- ordered MgS0.25Se0.5Te0.25 in #121: PBEsol effective mass of electrons 0.19 m_0
- LaSiBi2 in #123: PET-OMat-S (machine-learned potential) (remark: without LO-TO splitting) maximum zone-center phonon frequency (no LO-TO splitting) 148 cm-1
- CdK2SiTe4 in #121, I-42m atomic arrangement with 100% mixed pairs: HSE06 lattice parameter along the a axis 8.669 angstrom, lattice constant c 7.242 angstrom, calculated density 4.449 g/cm3, average nearest-neighbour interatomic distance 2.843 angstrom
- TaPtSi in P-62m: PBEsol lowest optical phonon frequency at Γ (imaginary shown as negative) 87.00 cm-1
- ordered Cd0.5Hg0.5O in #129: r2SCAN V/N 14 Å3/atom [experimental value: Cd0.5Hg0.5O (C2/m): volume = 15.04 Å³/atom (diffraction)]
- AuMgRbTe2 in #119: r2SCAN V/N 31 Å3/atom
- Ta3MoN2 in P3m1, +3% biaxial strain in the (0001) plane, other dimensions held: HISS+SOC density of states N(E) averaged over approximately E_F ± 0.2 eV 0.430 states/eV per atom, E_strained − E_unstrained 41.33 meV atom⁻¹, mean in-plane normal stress in the tension-positive convention 15.64 GPa
- ZrLa2CaO6 in #148: PBEsol V/N 15 Å3/atom
- Au2La3Si4 in #12: SevenNet-0 (machine-learned potential) (remark: without LO-TO splitting) maximum zone-center phonon frequency (no LO-TO splitting) 398 cm-1
- ordered Cu2NiSi0.5Ge0.5O5 in #8, +1.5% uniaxial deformation along [001]: r2SCAN distance from Ni to its farthest first-shell neighbor 2.168 angstrom, strain averaged over the two transverse directions -0.525 %
- AgFr2Br6 in #225: PET-MAD-S 1.6 (machine-learned potential) shear modulus (VRH average) 1.10 GPa, Young's modulus E in the Hill approximation 3.23 GPa, stiffness matrix element C11 21.42 GPa, stiffness matrix element C12 20.57 GPa, stiffness matrix element C44 2.02 GPa, Hill-averaged Poisson ratio 0.474
- ordered Ba1.5Ca0.5Ti2O5 in #139: HSE06 ΔE_f -2.9 eV/atom